Simulation summary

| Compound | Symmetry | Theory | Remark | Volume [Å³/atom] | measured |
|---|---|---|---|---|---|
| D019 WCo3 | No. 194 | HSEsol | doubtful | 11 | volume 11.69 Å³/atom (diffraction) |
| Mo8 W1 | No. 139 | EAM (force field) | - | 16 | - |